Compound  Space group  System  experiment  Theory  Remark  ΔEf [eV atom⁻¹]
Ru2O2I3Br  C2, No. 5  -  -  rev-vdW-DF2  -  -0.72
Zr3Ni4Ge4  Immm  -  -  SevenNet-l3i5 (machine-learned potential)  -  -0.76
rhombohedral potassium niobium oxide  -  -  KNbO3 (orthorhombic perovskite, Amm2): formation enthalpy = -1336 kJ/mol (powder, 298 K, oxide melt solution calorimetry with thermochemical cycle)  RPA@r²SCAN  -  -2.70
CoPd5Si3  I-4m2, No. 119  -  -  PET-OMat-S (machine-learned potential)  -  -0.57
Pt4B  R-3m, No. 166  -  -  SCAN+rVV10  doubtful: it includes the strain energy of another functional's geometry  -0.18
Pt3Al4  R-3m  -  -  SevenNet-l3i5 (machine-learned potential)  -  -1.01
Cu6Hf2TaAs6  P-31m, No. 162  -  -  HSE  doubtful: it includes the strain energy of another functional's geometry  -0.40
HfTaMn2  I41/amd, No. 141  -  -  PET-OMat-S (machine-learned potential)  -  -0.23
YScGe  I4/mmm, No. 139  -  -  BEEF-vdW  -  -0.73
manganese monoboride  I41/amd, No. 141  -  MnB (Pnma): formation enthalpy = -75.31 kJ/mol, or -0.3903 eV/atom (298 K)  HSE  doubtful  -0.08
CeFe2Zn3  P6/mmm, No. 191  -  -  DFT-LDA  -  -0.08
Ti5Co4Pt  P4/mmm, No. 123  -  -  optB88-vdW  doubtful: it includes the strain energy of another functional's geometry  -0.51
Hf4MoN3  P63/mmc, No. 194  -  -  MACE-MPA-0 (machine-learned potential)  -  -1.32
InB5N4P2  P-6m2, No. 187  -  -  HSE  doubtful: it includes the strain energy of another functional's geometry  0.66
Hf2Co  I4/mcm, No. 140  -  -  HSE  -  -0.07
Ni4Ru3Al  Pmmm  -  -  DFT-LDA  doubtful: it includes the strain energy of another functional's geometry  -0.07
Nb2W2S7Te  P3m1, No. 156  -  -  rev-vdW-DF2  -  -0.94
Mg2ZnAl  Amm2, No. 38  -  -  PET-OMat-S (machine-learned potential)  -  -0.04
Pb3Sn2Se5  I4/mmm, No. 139  -  -  MACE-MPA-0 (machine-learned potential)  -  -0.52
Tl2SiS3  C2/m, No. 12  -  -  HSE  -  -0.65
LuFeSi  I4/mmm, No. 139  -  -  r²SCAN  doubtful: it relaxed to a cell whose proportions differ from the given one's by over 8%  -0.54
Sn3ZnSe4  R-3m, No. 166  -  -  PET-MAD-S 1.6 (machine-learned potential)  -  -0.42
Mg2Zn5O7  Imm2, No. 44  Imm2-ordered, unlike-pair fraction 43%  -  MACE-MPA-0 (machine-learned potential)  -  -1.91
MgAl2SnO6  P-3m1  -  -  r²SCAN  -  -2.68